Calculated properties

| formula | space group | system | method | remark | result | expt. |
|---|---|---|---|---|---|---|
| rhombohedral ordered Cd0.4Zn0.6S0.6Se0.4 | R3m, no. 160 | - | WC | - | lowest zone-centre optic mode frequency (negative when imaginary) 24.13 1/cm | - |
| tetragonal Sr2ZrSnO6 | I4/m, no. 87 | - | DFT-PBE | - | theoretical band-gap energy 3.59 eV | - |
| hexagonal Zr3Si3N8 | P-6, no. 174 | - | MACE-MPA-0 (machine-learned potential) | - | compression modulus 101 GPa | - |
| WMoN2 | P63/mmc | - | DFT-PBEsol | - | volume per atom 9.9 Å³ per atom | - |
| Ta2Nb2VN5 | C2/m | - | optB88-vdW | doubtful: it includes the strain energy of another functional's geometry | formation enthalpy -1.13 eV per atom | - |
| monoclinic MnPTe3 | C2/m, no. 12 | - | RPBE | - | DOS within ~0.2 eV of E_F 0.630 states/eV per atom; spin polarization P close to the Fermi level 12.26 %; largest on-site spin moment 3.539 μ_B | - |
| ZnNi2O4 spinel | - | spins alternating (001) planes | DFT-PBE | - | total magnetic moment per atom 0.00 μ_B/atom | - |
| trigonal ordered CuIn0.5Al0.5O2 | P-3m1, no. 164 | -0.8% biaxial strain in the (0001) plane | DFT-PBEsol | - | unit-cell edge length a 3.044 angstrom; unit cell dimension c 11.58 angstrom; theoretical density 5.946 g/cm³; average nearest-neighbor distance ⟨d_NN⟩ 1.893 angstrom; minimum first-shell distance around Al 1.979 angstrom; longest Al–X distance (X = first-shell neighbor) 1.979 angstrom | - |
| tetragonal LuCu4Al8 | I4/mmm, no. 139 | +0.5% biaxial strain in the (001) plane | DFT-r2SCAN | - | (001) out-of-plane strain -0.233 % | - |
| VSn2S3Se3 | P3m1 | - | PBE+D3(BJ) | - | volume per atom 22.0 Å³ per atom | - |
| alpha-caesium antimony chloride | P321, no. 150 | -1.5% biaxial strain in the (11-20) plane | BLYP | - | effective mass of electrons 1.03 m₀ | - |
| Hf2TiSnS8 | - | sheet, +1.5% uniaxial strain in its plane, at right angles to a shortest lattice vector | HSEsol | doubtful: the step to a band edge, which was taken from another method's bands, may not hold here | theoretical band-gap energy 1.39 eV | - |
| trigonal ordered Al0.5Ga0.5CuO2 | P-3m1, no. 164 | - | MACE-MPA-0 (machine-learned potential) | without LO-TO splitting | highest-frequency Γ mode without LO–TO splitting 724 1/cm | - |
| tetragonal SrFeO2 | P4/mmm, no. 123 | - | DFT-PBEsol | - | DOS within ~0.2 eV of E_F 0.472 states/eV per atom; avg. Fermi velocity v_F 3.543 10⁵ m/s; spin polarization P close to the Fermi level -62.10 %; largest on-site spin moment 2.776 μ_B | ordered moment = 3.6 μB (for Fe, at 10 K, by neutron diffraction, on a powder) |
| orthorhombic RuNbO4 | Cmmm, no. 65 | +0.8% uniaxial strain along [100] | DFT-PBE | - | longest O–X distance (X = first-shell neighbor) 2.045 angstrom; mean transverse strain ε_trans -0.169 % | - |
| rhombohedral Hf2ZrS6 | R-3, no. 148 | +0.75% biaxial strain in the (0001) plane | PBE+D3(BJ) | - | volume per atom 21.9 Å³ per atom | - |
| trigonal Ru3CoAl6 | P3m1, no. 156 | - | DFT-r2SCAN | - | theoretical band-gap energy 0.00 eV | - |
| orthorhombic ordered Hf0.75Zr0.25O2 | Amm2, no. 38 | - | DFT-PBE | - | theoretical band-gap energy 4.39 eV | - |
| trigonal C2Si | P3m1, no. 156 | -3.6% biaxial strain in the (0001) plane, other dimensions held | non-SCC DFTB (tight binding) | - | lowest zone-centre optic mode frequency (negative when imaginary) 255.0 1/cm | - |
| rocksalt strontium monotelluride | Fm-3m, no. 225 | - | GW (G₀W₀@LDA) | - | theoretical band-gap energy 2.87 eV | smallest direct gap = 3.6 eV (optical spectroscopy) |
| cubic dipotassium hexachlorotungstate | Fm-3m, no. 225 | -1% biaxial strain in the (001) plane | SevenNet-0 (machine-learned potential) | - | E_strain 0.279 meV per atom; average of the two in-plane principal stresses (tension taken as positive) -0.170 GPa | - |
| orthorhombic MnGeO4 | Cmmm, no. 65 | - | DFT-PBE | not the ground state | G_H 96.42 GPa; isotropic Young's modulus in the Voigt–Reuss–Hill (VRH) scheme 251.6 GPa; largest on-site spin moment 2.697 μ_B; ν (Hill average) 0.305; longitudinal wave velocity of the polycrystalline aggregate 7.902 km s⁻¹; S-wave velocity of the polycrystalline material 4.188 km s⁻¹ | - |
| triclinic V2Fe2O3F9 | P1, no. 1 | - | DFT-r2SCAN | - | total magnetic moment per atom 0.06 μ_B/atom | - |
| SnBiGaSe4 | - | atomically thin sheet, on the lattice of SnBiSbSe4 | DFT-PBE | - | average nearest-neighbor distance ⟨d_NN⟩ 2.844 angstrom; distance between the outermost atomic planes 9.847 angstrom; average of the 6 shortest interatomic distances from the Ga site 2.803 angstrom | - |